Simulation summary

wurtz-stannite Li2CdSnS4 was studied in HSE06 hybrid DFT, where its energy of formation equals -0.97 eV per atom. Ga4GeS4 (Pa-3) was studied in r2SCAN meta-GGA, where its shear modulus equals 33 GPa and its Young's modulus equals 80 GPa. Within r2SCAN meta-GGA, orthorhombic Tb5CoBi2 (Pnma) (remark: 4f levels left out) is found to have a theoretical band gap of 0.00 eV. Experiment gives La2S3 (Pnma) a volume of 25.78 Å³/atom (diffraction). Within r2SCAN+rVV10, α-La2S3 is found to have a volume of 24.9 Å³ per atom. As measured, Na (Im-3m) has a density of 0.97 g/cm³ (bcc) and a cohesive energy of 107 kJ/mol (0 K). Within r2SCAN meta-GGA, Na (Im-3m) is found to have a density of 1.01 g/cm³, an energy above competing phases of -1 meV/atom, a cohesive energy of 1.08 eV/atom and a states at Fermi level of 0.45 per eV per atom. Within r2SCAN meta-GGA, cubic Rh2CdSn (Fm-3m) is found to have a density of 11.12 g/cm³, a cohesive energy of 4.19 eV/atom and a states at Fermi level of 0.718 per eV per atom. Within r2SCAN meta-GGA, trigonal MnAs2O6 (P-31m) is found to have a net moment of 0.00 μB per atom. Ti2CAs (P63/mmc) was studied in r2SCAN meta-GGA, where its density equals 5.72 g/cm³, its energy above competing phases equals 14 meV/atom, its cohesive energy equals 5.97 eV/atom and its states at Fermi level equals 0.64 per eV per atom. cubic La3Ga5O12 (Ia-3d) was studied in HSE06 (on a learned potential's structures, which DFT didn't relax again where its forces were small, with any size correction from that potential's own relaxations, and in HSE06's lattice), where its migration barrier for interstitial Cu along the easiest path, by HSE06 equals 0.36 eV. Within r2SCAN+rVV10, cubic MgRh2Ge (Fm-3m) is found to have a shear modulus of 83 GPa and a Young's modulus of 218 GPa. tetragonal Hg3BeSe4 (I-42m) was studied in HSE06 hybrid DFT, where its volume equals 25.7 Å³ per atom. chalcopyrite CuAlSe2(2 1 1) (I-42d) was studied in r2SCAN+rVV10, where its surface energy equals 0.72 J/m². Within r2SCAN meta-GGA, Li4LaP2 (R-3m) is found to have an energy of formation of -0.98 eV per atom. rhombohedral Zr3O2 (R-3c) was studied in DFT (PBEsol), where its bulk modulus equals 194 GPa. The (30-31) surface of SrPd5 (P6/mmm) was studied in r2SCAN meta-GGA, where its work function equals 4.04 eV. A neutral In vacancy in MgIn2S4 (Fd-3m) (In-rich) was studied in r2SCAN+rVV10, where its defect formation energy equals 5.53 eV.